Relaxed structures from a DFT study of interstitial K in Pb2ZrTiO6 (R3m)

They can include metastable forms and reference structures, such as a clean host or a free molecule. Learned potentials proposed many of the starting structures, and made any amorphous part.

A periodic cell (1 K, 36 O, 12 Pb, 6 Ti and 6 Zr atoms, net moment 1 μB), relaxed in DD-RSH-CAM with forces of up to 0.11 eV/Å left:
61
Lattice="5.7339 -6.621 -4.7477 -2.867 8.2762 -4.7477 5.7339 6.621 4.7477" pbc="T T T"
O 3.003 0.143 -7.498
O 4.225 2.533 -7.503
Ti 2.712 1.638 -6.351
O 4.393 5.741 -5.353
O 4.323 0.805 -5.198
O 2.908 3.275 -5.191
O 1.391 5.914 -5.199
O 5.816 -1.719 -5.143
O 7.166 6.096 -5.004
Pb 2.93 -1.311 -4.902
Pb 5.155 2.981 -4.617
Zr 2.711 4.974 -3.894
Zr 5.766 -0.062 -3.8
Zr 8.607 5.019 -3.822
O 1.355 8.812 -3.044
O 3.099 6.687 -2.912
O 4.175 9.212 -2.861
O 4.197 -0.876 -2.848
O 5.791 1.737 -2.758
O 4.373 4.134 -2.793
O 7.275 -0.808 -2.746
O 7.19 4.106 -2.722
O 1.393 4.186 -2.72
O 7.193 9.044 -2.736
Pb 2.475 1.633 -2.603
Pb 8.348 2.005 -2.601
Pb 5.529 6.408 -2.574
Pb 6.056 -3.394 -2.479
Pb -0.017 6.772 -2.369
K 1.326 10.732 -1.595
Ti 2.964 -1.654 -1.499
Ti 8.534 -1.431 -1.452
Ti -0.107 3.36 -1.502
Ti 2.875 8.193 -1.545
Ti 5.633 3.296 -1.445
O 2.727 0.036 -0.718
O 1.43 2.507 -0.66
O 4.475 7.537 -0.583
O 4.268 12.561 -0.566
O 4.31 2.512 -0.489
O 10.042 2.51 -0.53
O 5.671 4.938 -0.483
O 1.421 7.424 -0.523
O 7.292 7.391 -0.476
O 8.496 0.041 -0.439
O 7.1 2.562 -0.439
Pb 2.671 4.74 -0.188
Pb 5.41 9.83 -0.183
O 3.095 9.865 -0.192
Pb 5.768 0.101 0.027
Zr 2.73 1.531 0.688
Zr 5.569 6.65 0.831
Zr 8.7 1.678 0.859
O 2.6 3.402 1.642
Pb 6.325 3.624 1.692
O 7.215 5.763 1.785
O 8.547 3.423 1.944
O 5.802 8.408 1.858
O 4.417 10.8 2.016
O 4.28 5.764 2.082
Pb 5.676 6.301 4.401

A periodic cell (1 K, 36 O, 12 Pb, 6 Ti and 6 Zr atoms, charge -1), relaxed in DD-RSH-CAM with forces of up to 0.16 eV/Å left:
61
Lattice="5.7339 -6.621 -4.7477 -2.867 8.2762 -4.7477 5.7339 6.621 4.7477" pbc="T T T"
O 4.287 2.513 -7.682
Ti 2.74 1.638 -6.353
K 6.308 3.666 -5.794
O 2.772 3.344 -5.461
O 4.189 0.695 -5.421
O 4.39 5.818 -5.35
O 5.82 -1.609 -5.34
O 1.49 5.935 -5.289
O 7.242 5.952 -5.314
Pb 2.978 -1.565 -4.832
Zr 5.871 -0.125 -3.887
Zr 8.536 4.965 -3.874
Zr 2.779 5.113 -3.888
Pb 4.558 2.611 -3.849
O 4.247 -0.914 -2.962
O 1.333 4.133 -2.98
O 8.636 6.783 -2.961
O 7.317 9.023 -2.972
O 1.525 9.072 -2.982
O 7.367 -0.882 -2.897
O 2.891 6.803 -2.883
O 4.283 9.054 -2.87
O 7.132 4.1 -2.757
O -1.347 4.367 -2.796
Pb 2.286 1.409 -2.555
O 4.328 4.513 -2.578
Pb 5.964 -3.443 -2.482
O 6.035 1.47 -2.521
Pb 8.413 1.696 -2.526
Pb 5.53 6.567 -2.509
Pb -0.155 6.671 -2.458
Ti 2.957 -1.7 -1.55
Ti -0.12 3.358 -1.559
Ti 8.621 -1.563 -1.52
Ti 2.895 8.28 -1.498
Ti 5.884 3.474 -1.298
O 2.919 0.045 -0.712
O 1.425 2.533 -0.707
O 8.623 0.062 -0.632
O 4.301 7.418 -0.619
O 7.171 7.514 -0.581
O 10.059 2.639 -0.497
O 5.838 5.069 -0.469
O 1.475 7.538 -0.547
O 3.012 9.898 -0.467
O 4.391 12.46 -0.543
O 4.455 2.674 -0.448
O 7.233 2.652 -0.38
Pb 5.725 0.158 -0.066
Pb 2.99 4.842 -0.127
Pb 5.63 10.056 -0.076
Zr 2.894 1.653 0.689
Zr 8.642 1.691 0.895
Zr 5.74 6.737 0.907
O 2.813 3.414 1.755
O 7.208 5.439 1.814
O 5.337 8.599 1.8
O 4.319 5.729 1.888
O 8.707 3.312 2.036
Pb 5.957 3.574 2.21
Pb 5.69 6.528 4.66

A periodic cell (1 K, 36 O, 12 Pb, 6 Ti and 6 Zr atoms, charge -3), relaxed in DD-RSH-CAM:
61
Lattice="5.7339 -6.621 -4.7477 -2.867 8.2762 -4.7477 5.7339 6.621 4.7477" pbc="T T T"
O 4.245 2.238 -7.731
Ti 2.861 1.614 -6.243
O 4.338 0.73 -5.458
O 7.383 5.707 -5.444
O 2.937 3.169 -5.293
O 5.688 -1.837 -5.2
O 1.158 5.642 -5.106
Pb -2.66 8.05 -4.866
Pb 5.719 3.371 -4.844
Pb 0.104 3.541 -4.811
O 5.015 5.569 -4.672
Zr 5.63 -0.034 -3.885
Zr 8.644 4.845 -3.892
Zr 2.928 5.013 -3.897
K 5.729 -3.946 -3.211
O 3.692 -0.557 -3.224
O 7.518 -0.686 -2.905
O 5.643 1.658 -2.872
O 1.404 3.959 -2.864
O 7.073 4.014 -2.902
O 8.501 6.6 -2.93
O 4.323 3.965 -2.833
O 4.216 8.933 -2.821
O 7.161 8.92 -2.8
O 2.843 6.582 -2.746
Pb 5.736 6.633 -2.672
Pb 2.846 1.806 -2.518
Pb 0.087 6.776 -2.465
Pb 8.512 1.514 -2.412
O 1.234 8.864 -2.421
Ti 2.901 -1.63 -1.635
Ti 5.642 3.364 -1.578
Ti 8.758 -1.763 -1.496
Pb 5.855 -1.647 -1.542
Ti 0.004 3.252 -1.524
Ti 2.821 8.216 -1.402
O 2.824 -0.079 -0.598
O 8.745 -0.123 -0.55
O 7.058 2.266 -0.576
O 1.397 2.39 -0.551
O 10.001 2.395 -0.584
O 4.191 2.651 -0.627
O 5.81 4.881 -0.593
O 4.298 12.323 -0.61
O 1.466 7.203 -0.475
O 4.205 7.278 -0.454
O 7.304 7.332 -0.466
O 2.893 9.741 -0.432
Pb 8.57 4.994 -0.192
Pb 2.84 5.12 -0.077
Pb 5.563 0.578 0.146
Zr 5.742 6.645 0.815
Zr 2.933 1.647 0.886
Zr 8.623 1.58 0.864
O 8.661 3.347 1.816
O 4.336 5.527 1.849
O 7.047 5.511 1.937
O 5.746 8.258 1.931
O 4.441 10.658 1.868
O 2.782 3.293 1.993
Pb 5.852 3.537 2.209

A periodic cell (1 K, 36 O, 12 Pb, 6 Ti and 6 Zr atoms, net moment 1 μB), relaxed in DD-RSH-CAM with forces of up to 0.18 eV/Å left:
61
Lattice="5.7339 -6.621 -4.7477 -2.867 8.2762 -4.7477 5.7339 6.621 4.7477" pbc="T T T"
O 3.081 0.051 -7.69
O 4.225 2.562 -7.529
Ti 2.938 1.504 -6.297
K 1.599 4.021 -6.322
O 4.478 0.765 -5.34
O 7.2 5.886 -5.279
O 5.649 -1.735 -5.207
O 4.4 5.78 -5.21
Pb 5.433 3.311 -5.084
O 1.446 6.073 -5.096
O 3.198 3.138 -4.818
Pb 3.071 -1.694 -4.729
Zr 5.761 0.157 -3.895
Zr 8.433 4.945 -3.866
Zr 2.911 5.02 -3.781
Pb 6.308 -2.902 -3.192
O 7.117 8.795 -3.042
O 5.563 1.862 -2.887
O 4.26 9.037 -2.851
O 7.203 -0.864 -2.846
O 4.217 -0.81 -2.831
O 2.939 6.759 -2.777
O 1.518 9.047 -2.776
O 1.344 4.149 -2.747
O 7.02 4.199 -2.731
Pb 3.115 1.913 -2.611
O 4.258 4.194 -2.564
Pb -0.167 6.411 -2.551
Pb 8.738 1.513 -2.454
Pb 5.704 6.877 -2.437
Ti 8.678 -1.675 -1.49
Ti 0.077 3.287 -1.546
Ti 5.787 3.386 -1.5
Ti 2.755 8.272 -1.538
Ti 2.921 -1.5 -1.392
O 8.504 -0.004 -0.652
O 7.106 2.431 -0.605
O 10.01 2.454 -0.598
O 4.404 12.377 -0.579
O 4.307 2.463 -0.516
O 1.537 7.442 -0.477
O 7.185 7.392 -0.538
O 4.324 7.458 -0.509
O 2.954 9.902 -0.476
O 2.793 0.021 -0.435
O 1.355 2.55 -0.432
O 5.665 4.893 -0.346
Pb 3.242 5.145 -0.185
Pb 5.768 -0.096 -0.079
Pb 0.072 0.045 0.016
Pb 5.202 9.736 0.072
Zr 8.537 1.623 0.721
Zr 2.988 1.663 0.854
Zr 5.882 6.615 0.91
O 8.502 3.382 1.762
O 2.846 3.441 1.909
O 4.212 5.844 1.908
O 5.654 8.382 1.934
O 4.333 10.755 1.902
O 7.235 5.71 1.998
Pb 6.085 3.45 2.271

A periodic cell (1 K, 36 O, 12 Pb, 6 Ti and 6 Zr atoms, charge -3), relaxed in DD-RSH-CAM with forces of up to 0.10 eV/Å left:
61
Lattice="5.7339 -6.621 -4.7477 -2.867 8.2762 -4.7477 5.7339 6.621 4.7477" pbc="T T T"
O 4.289 2.14 -7.989
Ti 2.674 1.466 -6.405
Pb 4.197 3.585 -5.885
O 4.09 0.557 -5.37
O 1.318 5.776 -5.322
O 7.006 5.828 -5.297
O 5.61 -1.697 -5.22
Pb 3.004 -1.579 -5.136
O 4.31 6.329 -5.001
Pb 0.13 3.244 -4.888
O 2.373 2.934 -4.656
Pb 6.571 3.031 -4.574
Zr 8.643 4.951 -3.994
Zr 5.691 -0.019 -3.924
Zr 2.752 5.036 -3.892
K 5.471 -3.133 -3.079
O 4.212 8.919 -3.057
O 8.405 6.685 -3.032
O 4.111 -0.888 -2.912
O 5.566 1.777 -2.854
O 2.648 6.774 -2.866
O 7.062 -0.828 -2.782
O 1.154 4.255 -2.782
O 1.392 9.073 -2.837
O 7.174 9.15 -2.75
Pb 3.016 1.795 -2.664
O 4.185 4.228 -2.734
Pb 5.756 6.398 -2.718
Pb 8.889 1.584 -2.513
Pb 0.097 6.901 -2.538
O 6.945 4.419 -2.419
Ti 3.028 8.281 -1.717
Ti 2.926 -1.61 -1.586
Ti 0.03 3.396 -1.563
Ti 8.556 -1.629 -1.509
Ti 5.708 3.371 -1.424
O 3.168 9.983 -0.886
O 8.608 0.131 -0.654
O 2.844 -0.038 -0.642
O 1.302 2.499 -0.609
O 4.159 2.534 -0.603
O 9.936 2.571 -0.56
O 6.988 7.241 -0.601
O 4.166 7.42 -0.6
O 4.198 12.534 -0.561
O 1.346 7.508 -0.533
O 6.965 2.49 -0.449
Pb 0.254 -0.134 -0.294
Pb 5.938 -0.033 -0.297
O 5.383 4.855 -0.313
Pb 2.957 4.977 -0.074
Zr 2.919 1.687 0.748
Zr 8.662 1.646 0.801
Zr 5.728 6.582 0.806
O 5.541 8.405 1.829
O 8.397 3.331 1.927
O 2.697 3.419 1.856
O 7.086 5.723 1.943
O 4.024 5.877 1.862
O 4.188 10.761 1.974
Pb 6.04 3.343 2.133

A periodic cell (1 K, 36 O, 12 Pb, 6 Ti and 6 Zr atoms, charge -3), relaxed in DD-RSH-CAM with forces of up to 0.15 eV/Å left:
61
Lattice="5.7339 -6.621 -4.7477 -2.867 8.2762 -4.7477 5.7339 6.621 4.7477" pbc="T T T"
O 4.275 2.056 -7.883
Ti 2.7 1.482 -6.388
Pb 4.307 3.828 -5.968
O 4.124 0.629 -5.364
O 7.053 5.822 -5.352
O 5.595 -1.686 -5.252
O 1.299 5.761 -5.308
Pb 2.986 -1.585 -5.146
O 4.339 6.196 -5.134
Pb 0.186 3.288 -4.925
O 2.417 2.904 -4.806
Pb 6.562 3.033 -4.518
Zr 8.641 4.934 -4.001
Zr 5.691 -0.023 -3.931
Zr 2.773 4.994 -3.857
K 5.384 -3.112 -3.115
O 4.206 8.93 -3.051
O 8.325 6.639 -3.017
O 4.105 -0.867 -2.898
O 2.688 6.781 -2.908
O 1.382 9.054 -2.852
O 7.078 -0.797 -2.812
O 5.543 1.774 -2.846
O 1.172 4.153 -2.814
O 7.173 9.143 -2.779
Pb 3.053 1.831 -2.671
O 4.104 4.153 -2.636
Pb 5.842 6.438 -2.636
Pb 8.877 1.612 -2.525
Pb 0.093 6.896 -2.543
O 6.896 4.406 -2.398
Ti 3.021 8.284 -1.721
Ti 2.912 -1.602 -1.57
Ti 0.02 3.368 -1.561
Ti 8.628 -1.583 -1.548
Ti 5.68 3.355 -1.381
O 3.155 9.981 -0.893
O 6.964 7.175 -0.653
O 2.804 -0.038 -0.604
O 8.586 0.118 -0.632
O 4.16 2.462 -0.57
O 9.913 2.583 -0.569
O 4.155 7.41 -0.604
O 1.259 2.495 -0.536
O 1.324 7.537 -0.547
O 4.2 12.53 -0.543
O 6.961 2.487 -0.436
Pb 5.949 -0.098 -0.291
O 5.361 4.84 -0.272
Pb 0.235 -0.145 -0.23
Pb 2.965 5.001 -0.107
Zr 8.64 1.647 0.803
Zr 2.889 1.688 0.784
Zr 5.734 6.598 0.839
O 2.842 3.535 1.782
O 5.543 8.402 1.843
O 8.396 3.34 1.932
O 4.046 5.951 1.873
O 7.095 5.731 1.95
O 4.181 10.754 1.977
Pb 5.998 3.339 2.136

A periodic cell (36 O, 12 Pb, 6 Ti and 6 Zr atoms), relaxed in HSE06:
60
Lattice="5.7339 -6.621 -4.7477 -2.867 8.2762 -4.7477 5.7339 6.621 4.7477" pbc="T T T"
O 4.23 2.46 -7.662
Ti 2.815 1.648 -6.242
O 5.752 -1.654 -5.337
O 4.32 0.843 -5.346
O 2.912 3.313 -5.333
O 1.393 5.803 -5.286
O 4.292 5.805 -5.336
O 7.132 5.793 -5.308
Pb 5.7 3.304 -4.768
Zr 5.66 -0.012 -3.874
Zr 2.839 4.951 -3.886
Zr 8.583 4.968 -3.885
O 4.17 -0.886 -2.87
O 7.201 -0.876 -2.903
O 5.759 1.747 -2.882
O 7.128 4.038 -2.893
O 1.375 4.061 -2.876
O 4.424 4.125 -2.9
O 2.964 6.706 -2.88
O 8.683 6.714 -2.876
O 1.524 9.023 -2.867
O 7.26 9.039 -2.87
O 4.232 9.065 -2.912
Pb 5.932 -3.349 -2.454
Pb 2.65 1.604 -2.472
Pb 8.419 1.707 -2.454
Pb 5.563 6.608 -2.462
Pb -0.131 6.618 -2.441
Ti 2.914 -1.672 -1.493
Ti 8.633 -1.644 -1.492
Ti -0.043 3.308 -1.496
Ti 5.674 3.304 -1.501
Ti 2.814 8.277 -1.496
O 2.792 -0.002 -0.59
O 8.534 -0.009 -0.578
O 1.402 2.477 -0.579
O 4.308 2.507 -0.558
O 7.145 2.484 -0.586
O 10.03 2.492 -0.576
O 5.761 4.975 -0.598
O 4.315 7.47 -0.594
O 2.913 9.925 -0.593
O 4.285 12.421 -0.593
O 1.474 7.453 -0.55
O 7.215 7.47 -0.535
Pb 0.087 0.017 -0.01
Pb 5.833 -0.011 -0.02
Pb 2.735 4.956 -0.02
Pb 8.47 4.957 -0.018
Pb 5.69 9.915 -0.015
Zr 2.919 1.641 0.854
Zr 8.643 1.653 0.87
Zr 5.647 6.606 0.859
O 7.202 5.764 1.847
O 4.406 10.719 1.849
O 2.757 3.395 1.857
O 8.502 3.407 1.867
O 4.176 5.715 1.874
O 5.778 8.363 1.859
Pb 5.866 3.317 2.312

A periodic cell (36 O, 12 Pb, 6 Ti and 6 Zr atoms), relaxed in DD-RSH-CAM:
60
Lattice="5.7339 -6.621 -4.7477 -2.867 8.2762 -4.7477 5.7339 6.621 4.7477" pbc="T T T"
O 4.248 2.456 -7.635
Ti 2.858 1.688 -6.234
O 5.736 -1.628 -5.315
O 4.305 0.878 -5.327
O 2.879 3.346 -5.348
O 1.428 5.829 -5.327
O 4.324 5.848 -5.314
O 7.172 5.841 -5.328
Pb 5.748 -6.545 -4.722
Pb 2.885 -1.632 -4.719
Pb -0.02 3.385 -4.725
Pb 5.743 3.355 -4.718
Pb 2.866 8.295 -4.713
Zr 5.736 0.038 -3.85
Zr 2.862 5.003 -3.863
Zr 8.6 5.019 -3.852
O 4.226 -0.844 -2.873
O 7.273 -0.824 -2.875
O 5.752 1.79 -2.879
O 1.366 4.091 -2.879
O 4.378 4.107 -2.885
O 7.092 4.124 -2.881
O 2.892 6.738 -2.883
O 8.621 6.763 -2.875
O 1.515 9.064 -2.872
O 4.235 9.062 -2.877
O 7.272 9.104 -2.881
Pb 5.689 -3.28 -2.391
Pb 8.599 1.711 -2.387
Pb 2.862 1.785 -2.382
Pb 5.678 6.676 -2.388
Pb -0.019 6.751 -2.384
Ti 2.874 -1.586 -1.481
Ti 8.593 -1.615 -1.481
Ti -0.003 3.371 -1.478
Ti 5.749 3.355 -1.483
Ti 2.865 8.352 -1.477
O 2.87 0.026 -0.575
O 8.611 0.035 -0.583
O 1.434 2.52 -0.577
O 4.315 2.531 -0.583
O 7.174 2.532 -0.576
O 10.059 2.522 -0.574
O 5.734 4.99 -0.591
O 1.45 7.49 -0.578
O 4.296 7.473 -0.575
O 7.187 7.487 -0.573
O 2.877 9.953 -0.565
O 4.318 12.451 -0.579
Pb 2.881 5.047 0.021
Zr 2.882 1.722 0.894
Zr 8.599 1.689 0.892
Zr 5.747 6.683 0.883
O 8.637 3.437 1.858
O 2.873 3.455 1.875
O 4.252 5.748 1.86
O 7.237 5.736 1.873
O 5.73 8.406 1.872
O 4.391 10.748 1.872
Pb 5.729 3.492 2.351

A periodic cell (1 K, 36 O, 12 Pb, 6 Ti and 6 Zr atoms, charge +1), relaxed in HSE06 with forces of up to 0.11 eV/Å left:
61
Lattice="5.7339 -6.621 -4.7477 -2.867 8.2762 -4.7477 5.7339 6.621 4.7477" pbc="T T T"
O 4.235 2.417 -7.603
Ti 2.757 1.653 -6.279
O 4.373 5.784 -5.274
O 1.443 5.865 -5.26
O 4.322 0.844 -5.234
O 2.919 3.282 -5.223
O 5.668 -1.723 -5.142
O 7.143 6.161 -5.015
Pb 3.205 -1.482 -4.949
Pb 5.192 3.061 -4.678
Zr 2.763 4.992 -3.852
Zr 5.87 -0.016 -3.844
Zr 8.666 5.06 -3.805
O 1.394 8.867 -2.97
O 2.985 6.718 -2.864
O 4.21 -0.789 -2.848
O 5.671 1.749 -2.804
O 4.335 4.145 -2.815
O 1.284 4.176 -2.785
O 7.077 4.17 -2.792
O 7.252 8.998 -2.812
O 4.202 9.146 -2.796
O 7.219 -0.905 -2.744
Pb 5.723 6.357 -2.657
O 8.682 6.702 -2.723
Pb 8.806 1.895 -2.587
Pb 6.067 -3.204 -2.472
Pb 2.957 1.508 -2.473
Pb 0.077 6.882 -2.442
Ti 2.959 -1.673 -1.489
Ti 5.792 3.28 -1.529
Ti 0.059 3.364 -1.495
Ti 3.052 8.167 -1.453
K 1.521 10.749 -1.505
Ti 8.626 -1.452 -1.405
O 2.785 -0.01 -0.632
O 1.382 2.417 -0.628
O 4.291 2.467 -0.576
O 4.357 7.288 -0.609
O 8.475 0.077 -0.48
O 10.049 2.445 -0.531
O 1.507 7.405 -0.544
O 7.228 7.441 -0.494
O 4.374 12.378 -0.484
O 7.107 2.553 -0.437
O 5.672 4.889 -0.45
O 3.193 9.653 -0.219
Pb 5.582 10.042 -0.122
Pb 5.799 0.074 0.024
Pb 3.042 4.903 -0.026
Zr 2.815 1.615 0.746
Zr 5.764 6.711 0.846
Zr 8.718 1.662 0.877
Pb 6.315 3.673 1.578
O 2.719 3.382 1.764
O 5.582 8.438 1.829
O 8.591 3.445 1.893
O 4.204 5.795 1.935
O 7.2 5.765 1.91
O 4.295 10.741 2.056
Pb 5.773 6.591 4.623

A periodic cell (1 K, 36 O, 12 Pb, 6 Ti and 6 Zr atoms, charge +1), relaxed in DD-RSH-CAM:
61
Lattice="5.7339 -6.621 -4.7477 -2.867 8.2762 -4.7477 5.7339 6.621 4.7477" pbc="T T T"
O 4.244 2.393 -7.615
Ti 2.759 1.656 -6.271
O 4.373 5.814 -5.29
O 1.435 5.859 -5.255
O 5.668 -1.711 -5.163
O 4.315 0.851 -5.242
O 2.935 3.288 -5.237
O 7.14 6.152 -5.028
Pb 3.223 -1.479 -4.919
Pb 5.185 3.058 -4.667
Pb 2.941 8.343 -4.695
Zr 5.877 -0.016 -3.838
Zr 2.751 4.991 -3.843
Zr 8.65 5.07 -3.795
O 1.394 8.873 -2.989
O 4.22 -0.807 -2.86
O 2.97 6.71 -2.857
O 7.237 -0.902 -2.759
O 5.663 1.751 -2.813
O 1.292 4.157 -2.784
O 4.346 4.153 -2.834
O 7.086 4.16 -2.784
O 7.274 9.016 -2.821
O 4.216 9.106 -2.807
O 8.662 6.707 -2.731
Pb 8.813 1.915 -2.555
Pb 5.71 6.336 -2.618
Pb 2.963 1.513 -2.458
Pb 6.08 -3.19 -2.449
Pb 0.082 6.899 -2.426
Ti 2.953 -1.681 -1.482
Ti 5.786 3.272 -1.524
Ti 0.059 3.366 -1.49
K 1.519 10.75 -1.52
Ti 8.636 -1.438 -1.399
Ti 3.055 8.162 -1.442
O 2.792 -0.008 -0.656
O 1.37 2.416 -0.628
O 4.277 2.471 -0.598
O 4.351 7.279 -0.596
O 1.499 7.415 -0.553
O 8.515 0.094 -0.493
O 10.027 2.485 -0.538
O 5.669 4.882 -0.463
O 7.22 7.455 -0.501
O 4.374 12.395 -0.481
O 7.086 2.545 -0.429
O 3.192 9.651 -0.256
Pb 5.559 10.057 -0.096
Pb 3.047 4.901 0.003
Zr 2.806 1.607 0.738
Zr 5.768 6.722 0.85
Zr 8.722 1.658 0.89
Pb 6.316 3.682 1.573
O 2.71 3.363 1.752
O 5.576 8.428 1.844
O 8.577 3.438 1.904
O 4.213 5.774 1.926
O 7.207 5.751 1.885
O 4.31 10.73 2.012
Pb 5.769 6.579 4.655
